First-principles data

WC run on AcNaSbH [P6̄m2] finished: hole effective mass (harmonic mean over directions) = 0.743 m₀
BLYP run on Al₃Ti₂Hf₂ [P6/mmm] finished: atomic volume = 19 Å^3/atom
DFT-r2SCAN run on Bi₂AsSe [C2/m] finished: DOS within ~0.4 eV of E_F = 0.478 states/eV per atom
r2SCAN50 run on GeSi3 [R3m] finished: calculated smallest direct gap = 4.092 eV
r2SCAN+D3(BJ) run on Bi₂O₃ [R3m] (remark: doubtful: two programs disagree under rev-vdW-DF2) finished: calculated smallest direct gap = 3.006 eV [experiment: Bi2O3 (β, tetragonal, P-421c): band gap = 2.58 eV]
DD-RSH-CAM run on Mg2HgZnTe4 [P-4m2] finished: calculated band-gap energy = 2.1 eV
MS-B86bl run on Ag2HgSiSeTe3 [Cm] finished: calculated band-gap energy = 0.3 eV
EAM (force field) run on ordered W₀.₆₂₅Mo₀.₃₇₅ [P4̄m2] finished: elastic stiffness c44 = 104.0 GPa, ν_H = 0.300, aggregate compressional wave velocity V_P = 5.469 km s⁻¹, polycrystalline transverse sound velocity = 2.922 km s⁻¹, θ_D from elastic constants = 380.9 K
r2SCAN-L run on GaAl₂MoSc₂ [C2/m] finished: atomic volume = 18 Å^3/atom
PET-OMat-S (machine-learned potential) run on AlPS4 [I-4], +1.5% biaxial strain in the (001) plane finished: atomic volume = 24 Å^3/atom [experiment: unstrained AlPS4 (P222): volume = 23.99 Å³/atom (diffraction)]
DFT (LDA) run on WZr₂ [C2/m] finished: DOS within ~0.2 eV of E_F = 1.256 states/eV per atom
GAM run on LaSnC [P4/nmm] finished: DOS within ~0.2 eV of E_F = 0.748 states/eV per atom
PET-MAD-S 1.6 (machine-learned potential) run on AlInB₂Sb₄ [Pmm2] finished: G_Hill = 37.01 GPa, VRH-averaged elastic modulus E = 93.48 GPa, max. Γ phonon freq. (computed cell) = 523.8 cm-1, ν_H = 0.263, Vickers hardness (empirical model) = 5.588 GPa, aggregate compressional wave velocity V_P = 4.568 km s⁻¹
DFT (LDA) run on AgBaO₂ [P4/mmm] finished: atomic volume = 16 Å^3/atom
DFT-PBEsol run on CuK₂I [Cmcm] (remark: without LO-TO splitting) finished: maximum zone-center phonon frequency (no LO-TO splitting) = 227 cm-1
DFT-PBEsol run on YSF [Pnma], under biaxial strain of -3% in the (001) plane (remark: without LO-TO splitting) finished: maximum zone-center phonon frequency (no LO-TO splitting) = 457 cm-1
PET-OMAD-S+D3(BJ) (machine-learned potential) run on gamma′-GaSe, pressurized to 3 GPa finished: atomic volume = 22 Å^3/atom [experiment: GaSe (P63/mmc) at ambient pressure: volume = 24.13 Å³/atom (diffraction)]
DFT-HSE06 run on VInSe₂ [P6̄m2], [0001]–[11̄00] shear strain: +1.5% (remark: without LO-TO splitting) finished: maximum zone-center phonon frequency (no LO-TO splitting) = 400 cm-1
DFT-HSE06 run on CuO [P4₂/mmc], under biaxial strain of +1.5% in the (100) plane finished: calculated band-gap energy = 0.0 eV
SevenNet-0 (machine-learned potential) run on Na2ZnO2 [Ibam] (remark: without LO-TO splitting) finished: maximum zone-center phonon frequency (no LO-TO splitting) = 480 cm-1
AM05 run on WN [Pm-3m] finished: DOS within ~0.2 eV of E_F = 0.293 states/eV per atom
DFT-r2SCAN run on NiLa [P2₁/m] finished: lattice parameter along the a axis = 3.824 angstrom, lattice constant b = 4.319 angstrom, c-axis lattice parameter = 5.833 angstrom, mass density = 7.208 g/cm3, mean nearest-neighbour distance = 2.819 angstrom, average distance between La and its 7 nearest neighbours = 3.002 angstrom
DFT-r2SCAN run on delafossite CuInO2 [R-3m] (remark: without LO-TO splitting) finished: maximum zone-center phonon frequency (no LO-TO splitting) = 669 cm-1 [experiment: highest zone-centre phonon = 678 cm⁻¹ (3-layer polytype, powder, Raman)]
MACE-MPA-0 (machine-learned potential) run on In4N2PAs [R3m] (remark: without LO-TO splitting) finished: maximum zone-center phonon frequency (no LO-TO splitting) = 496 cm-1